pyrite PtP<sub>2</sub>
functional: r2SCAN+rVV10
cell volume per atom: 16 Å³ per atom
experimental value: volume = 15.40 Å³/atom (diffraction)

Ti<sub>2</sub>InB<sub>2</sub> (space group P-6m2), face: (0 0 1)
functional: r2SCAN, with faces that PET-OMat relaxed and DFT didn't
E<sub>f</sub> of a 5 nm particle (ML-relaxed slabs, no DFT relaxation): -0.617 eV per atom

Ca3GaN3 (space group P63/m)
functional: r²SCAN
net magnetization: 0.0 μ_B/atom

BaV<sub>2</sub>O<sub>6</sub> (space group P-31m), gap: HSE06
functional: the Bethe-Salpeter equation (on r2SCAN's bands)
lowest singlet exciton binding energy from the Bethe–Salpeter equation: 0.561 eV
energy separation from S<sub>1</sub> to the first bright excitonic state: 0.000 meV
total oscillator strength of the first bright excitonic transition: 0.50 per nm³
lowest bright exciton oscillator strength for optimally polarised light: 0.7 per nm³
exciton singlet–triplet splitting: 42.9 meV

Sr<sub>3</sub>(BO<sub>3</sub>)As (space group P6<sub>3</sub>/mmc)
functional: HSE06
calculated minimum vertical gap between the valence and conduction bands: 2.96 eV

WSe2, doped with 10^19.7 cm⁻³ As, grown at 1100 °C with anion share 0.15 and 10^−3.5 bar of hydrogen, annealed at 425 °C
functional: HSE06 with charged-cell correction
acceptor ionization energy: 0.158 eV

La3PS3 (space group R3c)
functional: r²SCAN
E<sub>f</sub>: -2.3 eV per atom

Tm<sub>2</sub>Ge<sub>2</sub>O<sub>7</sub> (space group C2/m)
functional: r²SCAN
E<sub>f</sub>: -2.9 eV per atom

YMgGeCl (space group P3m1)
functional: r²SCAN
net magnetization: 0.0 μ_B/atom

Bi(IO<sub>3</sub>)<sub>2</sub>Cl (space group C2)
functional: vdW-DF3-opt2
net magnetization: 0.0 μ_B/atom

layered perovskite NaLaTiO<sub>4</sub>
functional: r2SCAN+rVV10
calculated density: 4.96 g/cm3
cohesive energy per atom: 6.39 eV per atom

Er<sub>2</sub>TeS<sub>2</sub> (space group Immm)
functional: r2SCAN+rVV10
E<sub>f</sub>: -2.2 eV per atom

Zn2SbI (space group I-42d)
functional: HSE06
calculated band gap E<sub>g</sub>: 2.1 eV

orthorhombic WTe<sub>2</sub>
functional: r2SCAN+rVV10
cell volume per atom: 26 Å³ per atom

ThAl<sub>4</sub> (space group Imma)
functional: BEEF-vdW
E<sub>f</sub>: -0.3 eV per atom

SrGeCl<sub>4</sub> (space group P2<sub>1</sub>)
functional: vdW-DF-cx
E<sub>f</sub>: -1.8 eV per atom

Li<sub>2</sub>ZnO<sub>2</sub> (space group P-4m2)
functional: r²SCAN
cell volume per atom: 9 Å³ per atom

Sr<sub>2</sub>MnZrO<sub>6</sub> (space group Fm-3m)
functional: r2SCAN+U
μ_0M_s: 0.00 T

rhombohedral AlF<sub>3</sub>
functional: HSE06
calculated minimum vertical gap between the valence and conduction bands: 10.71 eV
experimental value: band gap = 11.0 eV (approximate value)

NaScO<sub>2</sub> (space group P6<sub>3</sub>/mmc)
functional: r²SCAN
self-trapping energy of the hole polaron: 0.34 eV
self-trapped hole level depth: 1.31 eV

DyScNi4 (space group F-43m)
functional: r²SCAN
cell volume per atom: 14 Å³ per atom

CsPd<sub>4</sub>Al<sub>2</sub>Te<sub>2</sub> (space group I4/mmm)
functional: r2SCAN+rVV10
calculated density: 7.18 g/cm3
decomposition energy ΔE<sub>d</sub> (compound minus competing phases): 23 meV/atom
cohesive energy per atom: 4.27 eV per atom
electronic density of states at the Fermi level N(E<sub>F</sub>): 0.50 per eV per atom

Mn<sub>4</sub>Ni<sub>5</sub>Sb<sub>4</sub> (space group R3m)
functional: r²SCAN
calculated density: 7.95 g/cm3
decomposition energy ΔE<sub>d</sub> (compound minus competing phases): 38 meV/atom
cohesive energy per atom: 3.88 eV per atom
electronic density of states at the Fermi level N(E<sub>F</sub>): 0.35 per eV per atom

Li<sub>3</sub>AgCl<sub>4</sub> (space group P-43m)
functional: DD-RSH-CAM with spin-orbit coupling
offset of the lowest direct gap above the band gap calculated with DD-RSH-CAM: 0.00 eV

Pt3Te2 (space group R32), (11-23) surface
functional: r²SCAN
γ<sub>surf</sub>: 0.7 J m⁻²

Ti–AlP–GaP(110) heterostructure with 2 atomic planes of AlP
functional: our DFT code (PBE)
Φ<sub>Bn</sub>: 1.74 eV
ideal work of separation: 2.15 J m⁻²
slope parameter S: 0.11

cubic-phase GaN containing 10^18.76 magnesium atoms/cm³ and 10^18.7 germanium atoms/cm³, grown in 10^0 bar of hydrogen at 1400 °C (anion share 1) and subsequently heat-treated at 800 °C
functional: VASP (PBEsol with hybrid band edges)
remark: hydrogen from H2 or its compound with the anion, whichever gives it the lower chemical potential
acceptor ionization energy: 0.127 eV

Si: silicon with 3 H added and 1 Si removed, in charge state +1, structure 5d60f2
functional: our DFT code (PBEsol)
energy relative to the initial configuration: -0.60 eV

C15 NaPt2 (space group Fd-3m), (111) surface
functional: r²SCAN
electron work function: 3.4 eV

Li<sub>2</sub>Sr<sub>2</sub>Ta<sub>3</sub>O<sub>10</sub> (space group I4/mmm), (001) surface
functional: r²SCAN
γ<sub>surf</sub>: 0.9 J m⁻²

YTaON<sub>2</sub> (space group Cc), (211) surface
functional: r²SCAN
γ<sub>surf</sub>: 1.8 J m⁻²

CuGaSe<sub>2</sub> with Zn impurities at 10^15 cm⁻³, obtained under growth conditions of T = 950 °C, anion share 1 and Cu share 1
functional: HSE (33% exact exchange) defect energies with mass action
log₁₀(compensating charge density/cm⁻³): 17.78
solute supersaturation Δμ: -1.46 eV